Q: What does LDA give for AgCoP [No. 129]?
A: The theoretical VBM–CBM gap is 0.00 eV.

Q: What does revTPSS give for Hf2InN [R3m]?
A: The volume per atom is 16.5 A^3/atom.

Q: What does SOGGA give for LiC2N3 [Cmcm]?
A: The me* is 1.10 m_0.

Task: estimate the SevenNet-l3i5 (machine-learned potential) result for MgSc2GeO6 [P-3m1] (+0.8% biaxial strain in the (0001) plane).
Answer: volume per atom 12.7 A^3/atom

Task: estimate the HSE06 result for VMnZn [No. 107].
Answer: heat of formation 0.48 eV/atom

Task: estimate the HSE06 result for B20 RuSi (-1.5% uniaxial strain along [001]).
Answer: theoretical VBM–CBM gap 0.67 eV
Experimentally, unstrained RuSi (P213) has a band gap of 0.26 eV (electrical transport).

Q: What does r2SCAN give for Cs2TiTeO6 [Fm-3m]?
A: The volume per atom is 13.6 A^3/atom.

Q: What does HSE06 give for WSi3C4 [Amm2] (remark: without LO-TO splitting)?
A: The highest-frequency Γ mode without LO–TO splitting is 866 cm^-1.

Task: estimate the optPBE-vdW result for ScSnSbTe₄ [No. 160].
Answer: theoretical VBM–CBM gap 0.48 eV

Task: estimate the SCAN+rVV10 result for Ca2MgNP [P4/mmm].
Answer: heat of formation -1.14 eV/atom

Task: estimate the HSE06 result for CsKRb₂Li₄Te₄ [No. 107].
Answer: theoretical VBM–CBM gap 3.08 eV

Q: What does MACE-MPA-0 (machine-learned potential) give for CdSnO₃ [No. 161]?
A: The heat of formation is -1.56 eV/atom.

Q: What does mBEEF give for MgRhCuGa [No. 47]?
A: The volume per atom is 13.7 A^3/atom.

Q: What does r2SCAN give for VPd₂Ag [No. 69]?
A: The volume per atom is 15.2 A^3/atom.

Q: What does r2SCAN give for SrCu₃Si₂ [No. 191]?
A: The ρ0λ along c is 9.846 10⁻¹⁶ Ω m².

Task: estimate the HSE06 result for Zn₄STe₃ [No. 160].
Answer: theoretical minimum vertical band gap 1.419 eV

Q: What does r2SCAN give for K2LiOCl [P4/mmm]?
A: The volume per atom is 21.2 A^3/atom.

Task: estimate the PBEsol result for InGa₆As₅Sb₂ [No. 44] (+2% biaxial strain in the (001) plane, other dimensions held).
Answer: lowest zone-center optical phonon frequency (negative if imaginary) 35.33 cm^-1

Q: What does HSE06 give for ZrSi2-type HfSi₂ (+0.5% biaxial strain in the (010) plane) (remark: without LO-TO splitting)?
A: The highest-frequency Γ mode without LO–TO splitting is 443 cm^-1.

Task: estimate the PET-OMAD-S (machine-learned potential) result for Hg₄STe₃ [No. 160].
Answer: heat of formation -0.12 eV/atom

Q: What does r2SCAN give for RhPdO₂ delafossite (-1% uniaxial strain along [11-20])?
A: The N(E) within ~0.2 eV of EF is 0.144 states/eV per atom, the E(ε) − E(0) is 0.517 meV atom⁻¹ and the uniaxial stress (tension positive) is -1.484 GPa.

Task: estimate the HSE06+BSE result for Rb2NaInBr4 [P2/m].
Answer: n_BSE(589 nm) 2.138

Task: estimate the HSE06 result for LaPtCu₄ [No. 216].
Answer: volume per atom 15.7 A^3/atom

Q: What does r2SCAN give for Ga₂Al₃P₃As₂ [No. 160]?
A: The volume per atom is 21.4 A^3/atom.